Computed values

compound; space group; case; method; remark; result; lab value
PbAl₂S₄; No. 97; -; evGW@r2SCAN; -; theoretical E_g^dir 3.501 eV; -
barium hexafluoroplumbate; No. 148; [11̄00]–[0001] shear strain: +4.5%; HSE06; -; theoretical E_g^dir 5.490 eV; -
SnGe5; Imm2; -; HSE06; doubtful; theoretical E_g^dir 0.203 eV; -
PbSi7C8; F-43m; -; LDA; -; theoretical E_g^dir 1.561 eV; -
RbPdO6Br; P312; -; HSE06; -; theoretical E_g^dir 3.220 eV; -
LiO; C2/m; at 6 GPa; LDA; -; theoretical E_g^dir 3.153 eV; LiO (P63/mmc) at ambient pressure: optical gap 3.0 eV (powder, 295 K, UV/Vis diffuse reflectance)
LuAu₂GaS₄; No. 82; -; DD-RSH-CAM; -; theoretical E_g^dir 2.159 eV; -
Cu₂CaSiSe₄; No. 121; -; LC-ωPBE; -; "theoretical E_g^dir 7.283 eV; shear modulus (VRH average) 14.19 GPa; isotropic Young's modulus in the Voigt–Reuss–Hill (VRH) scheme 39.32 GPa; C11 98.44 GPa; C12 63.65 GPa; C13 54.15 GPa"; -